Computed values

We ran DFT-PBEsol on NbC [P63/mmc, hexagonal] (on the lattice of NbN) and found that its density of states within about 0.2 eV of the Fermi level is 0.530 states/eV per atom, its shear modulus (Hill average) is 148.3 GPa, its Young's modulus (Hill average) is 394.0 GPa, its elastic constant C11 is 650.7 GPa, its elastic constant C12 is 262.5 GPa and its elastic constant C13 is 239.1 GPa. Experimentally, unstrained NbC (Fm-3m) has a shear modulus of 198 GPa (room-temperature experiment of Brown et al. 1966) and a Young's modulus of 580 GPa.
When hcp Y is calculated with optB88-vdW, the density of states within about 0.2 eV of the Fermi level is 2.010 states/eV per atom and the mean Fermi velocity is 2.670 10⁵ m/s.
We ran DFT-PBE on Al3Ru2 [I4/mmm, tetragonal] (remark: doubtful) and found that its density of states within about 0.2 eV of the Fermi level is 0.282 states/eV per atom.
We ran DFT-PBE on tetragonal CsO2 and found that its density of states within about 0.2 eV of the Fermi level is 2.168 states/eV per atom and its mean Fermi velocity is 0.911 10⁵ m/s.
We ran DFT (LDA) on BaSi [Cmcm] and found that its density of states within about 0.2 eV of the Fermi level is 0.357 states/eV per atom and its mean Fermi velocity is 3.348 10⁵ m/s.
When MoSi2C3 [P3m1, trigonal] is calculated with DFT-r2SCAN, the density of states within about 0.2 eV of the Fermi level is 0.218 states/eV per atom, the Drude plasma energy (mean over directions) is 2.476 eV, the Drude plasma energy (in the basal plane) is 2.903 eV, the Drude plasma energy (along c) is 1.240 eV, the resistivity times mean free path, ρλ (mean over directions) is 29.79 10⁻¹⁶ Ω m² and the resistivity times mean free path, ρλ (in the basal plane) is 21.61 10⁻¹⁶ Ω m².
We ran DFT (LDA) on B2 IrY (remark: doubtful: the k-mesh, or the interpolation on it, may be too coarse) and found that its density of states within about 0.2 eV of the Fermi level is 0.242 states/eV per atom and its mean Fermi velocity is 2.358 10⁵ m/s.
We ran DFT-r2SCAN on A15 IrNb3 and found that its density of states within about 0.2 eV of the Fermi level is 0.605 states/eV per atom.